{"formula": "GaAlSbBi", "sg": "P3m1", "case": "-0.75% biaxial strain in the (0001) plane", "xc": "WC", "energy relative to the unstrained structure [meV atom⁻¹]": 1.274, "mean in-plane normal stress in the tension-positive convention [GPa]": -0.835}
{"formula": "cassiterite (tin(IV) oxide)", "case": "+2% (001) biaxial strain", "xc": "PBE0@PBE", "calculated minimum direct band gap [eV]": 3.339, "experiment": "unstrained SnO2 (P42/mnm): band gap = 3.6 eV (300 K, optical)"}
{"formula": "Li4AgF5", "sg": "C2/m", "case": "+0.75% biaxial strain in the (001) plane", "xc": "DFT-PBEsol", "a-axis length [Å]": 9.631, "unit-cell parameter b [Å]": 2.854, "unit-cell parameter c [Å]": 7.965, "theoretical density [g/cm³]": 3.904, "average nearest-neighbor distance [Å]": 2.003, "shortest Li–neighbor distance in the first coordination shell [Å]": 1.920}
{"formula": "ScCr6AlGe5", "sg": "P-6m2", "xc": "DFT-PBE", "mean atomic volume [Å^3/atom]": 14}
{"formula": "tetragonal Ge2 Si2 Ta1 W1", "sg": "P4/mmm, no. 123", "xc": "DFT-PBEsol", "remark": "without LO-TO splitting", "top zone-centre optical mode [cm^-1]": 407}
{"formula": "trigonal Al1 In1 N3 Sc1", "sg": "P3m1, no. 156", "case": "(0001) plane strained biaxially by +2%, remaining dimensions unchanged", "xc": "DFT-PBEsol", "calculated minimum direct band gap [eV]": 2.186}
{"formula": "In5PAs2Sb2", "sg": "R3m", "xc": "DFT-PBEsol", "formation energy [eV atom⁻¹]": -0.1}
{"formula": "clausthalite (lead monoselenide)", "xc": "GW (G0W0 from LDA)", "calculated E_gap [eV]": 0.4, "experiment": "band gap = 0.28 eV (300 K)"}
{"formula": "ferroelectric sodium nitrite", "case": "-0.8% uniaxial deformation along [010]", "xc": "CHGNet 0.3.0 (machine-learned potential)", "remark": "doubtful: it relaxed to a cell whose proportions differ from the given one's by over 8%", "min. optical phonon freq. at Γ (imag. as negative) [cm^-1]": -52.90}
{"formula": "orthorhombic As2 Ga2 In1 P1", "sg": "Imm2, no. 44", "xc": "GW (G0W0 from PBE)", "calculated E_gap [eV]": 0.9}
{"formula": "tetragonal B2 N1 P1", "sg": "P-4m2, no. 115", "xc": "MACE-MPA-0 (machine-learned potential)", "remark": "doubtful: it relaxed to a cell whose proportions differ from the given one's by over 8%", "min. optical phonon freq. at Γ (imag. as negative) [cm^-1]": 314.0}
{"formula": "tetragonal Ir1 Ru1", "sg": "P4/mmm, no. 123", "xc": "DFT-PBE", "density of states N(E) averaged over approximately E_F ± 0.2 eV [states/eV per atom]": 0.948, "average Fermi velocity [10⁵ m/s]": 6.701}
{"formula": "cubic Hf1 O6 Sn1 Sr2", "sg": "Fm-3m, no. 225", "xc": "DFT-PBEsol", "electron band mass [m₀]": 0.34}
{"formula": "hexagonal Ag3 Cd1", "sg": "P6_3/mmc, no. 194", "case": "+1.5% uniaxial deformation along [0001]", "xc": "DFT-PBEsol", "a-axis length [Å]": 5.781, "unit-cell parameter c [Å]": 4.825, "theoretical density [g/cm³]": 10.37, "average nearest-neighbor distance [Å]": 2.873, "shortest Cd–neighbor distance in the first coordination shell [Å]": 2.890, "longest Cd bond length in the first coordination shell [Å]": 2.941}
{"formula": "Ti4Ta3VC8", "sg": "C2/m", "case": "+1.2% uniaxial strain along [001]", "xc": "DFT-r2SCAN", "calculated E_gap [eV]": 0.0}
{"formula": "HfMoN2", "sg": "P-3m1", "case": "-1.6% biaxial strain in the (11-20) plane", "xc": "DFT-r2SCAN", "mean atomic volume [Å^3/atom]": 11}